{"compound": "In4Se3S", "space_group": "R3m", "system": "+1% equibiaxial strain in (0001)", "method": "r²SCAN+D3(BJ)", "volume [Å³ per atom]": 29.1}
{"compound": "Cu2Ga3", "space_group": "P-3m1", "system": "uniaxially strained by +0.75% along [0001]", "method": "PBEsol", "volume [Å³ per atom]": 14.9}
{"compound": "Ag2In2Se3S", "space_group": "C2", "method": "PBEsol", "computed band gap [eV]": 0.00}
{"compound": "ZrAl2", "space_group": "P6/mmm", "system": "uniaxially strained by -1.5% along [1-100]", "method": "HSEsol", "lowest optical phonon at the zone centre (negative if imaginary) [cm⁻¹]": 149.0}
{"compound": "CaCu2Al3", "space_group": "P6/mmm", "method": "PBEsol", "resistivity at 300 K [μΩ cm]": 9.2}
{"compound": "Na2CuAs", "space_group": "Cmcm", "method": "B1WC", "computed band gap [eV]": 1.48}
{"compound": "Ti3S3Se2Te", "space_group": "R3", "system": "uniaxial [0001] strain of +3.6%, laterally clamped", "method": "HSE06+D3(BJ)", "computed band gap [eV]": 0.00}
{"compound": "HgInBr", "space_group": "F-43m", "method": "PBEsol", "static dielectric constant": 20.4}
{"compound": "ZnAl2SnO6", "space_group": "P-3m1", "method": "vdW-DF2", "volume [Å³ per atom]": 12.2}
{"compound": "Ta2Nb2CN", "space_group": "P3m1", "method": "LDA", "density of states within about 0.2 eV of the Fermi level [states/eV per atom]": 0.392}
{"compound": "B3NP2", "space_group": "Imm2", "system": "uniaxial [001] strain of +3.6%, laterally clamped", "method": "PET-OMAD-S (machine-learned potential)", "energy relative to the unstrained cell [meV/atom]": 15.32, "uniaxial stress, positive in tension [GPa]": 14.28}
{"compound": "YRu2P2", "space_group": "I4/mmm", "system": "with the lattice vectors of ScRu2P2", "method": "optB88-vdW", "density of states within about 0.2 eV of the Fermi level [states/eV per atom]": 0.368}
{"compound": "Ca3LaFe4C4", "space_group": "I4mm", "method": "PET-OMat-S (machine-learned potential)", "volume [Å³ per atom]": 16.6}
{"compound": "RhClI2", "space_group": "C2/m", "method": "rVV10", "formation energy [eV per atom]": -0.71}
{"compound": "VRh4", "space_group": "I4/m", "method": "PBEsol", "lowest optical phonon at the zone centre (negative if imaginary) [cm⁻¹]": 154.4}
{"compound": "L12 Ni3Sn", "measured": "Ni3Sn (P63/mmc): band gap = 0 eV (metallic, no gap)", "method": "vdW-DF-cx", "computed band gap [eV]": 0.00}
{"compound": "RuSi", "space_group": "Pnma", "system": "with the lattice vectors of PtSi", "method": "PBEsol", "density of states within about 0.2 eV of the Fermi level [states/eV per atom]": 0.923}
{"compound": "AlB3P2As2", "space_group": "P3m1", "method": "PBEsol", "elastic constant C33 [GPa]": 299.4, "elastic constant C44 [GPa]": 57.95, "Poisson's ratio (Hill average)": 0.250, "Vickers hardness (empirical estimate) [GPa]": 10.54, "longitudinal speed of sound in a polycrystal [km/s]": 7.309, "transverse speed of sound in a polycrystal [km/s]": 4.220}
{"compound": "Hf2Cu2Si2AsP", "space_group": "P4mm", "method": "PET-OMat-S (machine-learned potential)", "remark": "without LO-TO splitting", "highest zone-center phonon frequency [cm⁻¹]": 303}
{"compound": "Sc2SnSeS3", "space_group": "Cm", "method": "PBEsol", "shear modulus (Hill average) [GPa]": 25.99, "Young's modulus (Hill average) [GPa]": 66.82, "highest zone-centre vibration of the computed cell [cm⁻¹]": 316.5, "energy of mixing from Sc2SnSe4 and Sc2SnS4 in the C2/m structure [meV/atom]": -2.681, "Poisson's ratio (Hill average)": 0.285, "longitudinal speed of sound in a polycrystal [km/s]": 4.742}
{"compound": "InGa3AsBi3", "space_group": "Amm2", "method": "PBEsol", "lowest optical phonon at the zone centre (negative if imaginary) [cm⁻¹]": 26.01}
{"compound": "ZnHfF6", "space_group": "R-3", "system": "with the lattice vectors of ZnTiF6", "method": "r²SCAN+D3(BJ)", "lowest optical phonon at the zone centre (negative if imaginary) [cm⁻¹]": 121.8, "mean electronic relative permittivity": 2.376, "long-wavelength refractive index (mean over directions)": 1.541, "birefringence (extraordinary less ordinary index)": 0.001}
{"compound": "LaCuZnAl2", "space_group": "I-4m2", "method": "PET-MAD-S 1.6 (machine-learned potential)", "lowest optical phonon at the zone centre (negative if imaginary) [cm⁻¹]": 43.09}
{"compound": "Cs3Bi2Br9", "space_group": "P-3m1", "system": "+3% equibiaxial strain in (0001)", "measured": "unstrained Cs3Bi2Br9 (trigonal layered perovskite derivative, P-3m1): optical gap = 2.6 eV (powder, UV-vis diffuse reflectance)", "method": "DD-r²SCANH", "computed band gap [eV]": 4.39}
{"compound": "La3SbTe2", "space_group": "Immm", "method": "HSE06", "density of states within about 0.2 eV of the Fermi level [states/eV per atom]": 0.431}
{"compound": "Zn4SiGeO8", "space_group": "F-43m", "method": "WC", "hole mass (harmonic mean over directions) [m_e]": 1.162}
{"compound": "SrLa2HfO6", "space_group": "R-3", "method": "PBEsol0", "computed smallest direct gap [eV]": 6.386}
{"compound": "HfAg2", "space_group": "P6/mmm", "method": "PET-OMat-S (machine-learned potential)", "elastic constant C44 [GPa]": 23.36, "Poisson's ratio (Hill average)": 0.332, "longitudinal speed of sound in a polycrystal [km/s]": 3.650, "transverse speed of sound in a polycrystal [km/s]": 1.829, "elastic Debye temperature [K]": 229.9}
{"compound": "YCoC", "space_group": "P42/mmc", "method": "BEEF-vdW", "net magnetic moment [μB per atom]": 0.16}
{"compound": "Zr2CuSn", "space_group": "P4/mmm", "method": "LAK", "density of states within about 0.2 eV of the Fermi level [states/eV per atom]": 0.786, "mean Fermi velocity [10⁵ m/s]": 3.465}
{"compound": "Mg2Al2S2Se3", "space_group": "P-3m1", "method": "r²SCAN+D3(BJ)-ATM", "formation energy [eV per atom]": -1.35}
{"compound": "K2H2Te", "space_group": "C2/c", "method": "HSE06", "remark": "without LO-TO splitting", "highest zone-center phonon frequency [cm⁻¹]": 4292}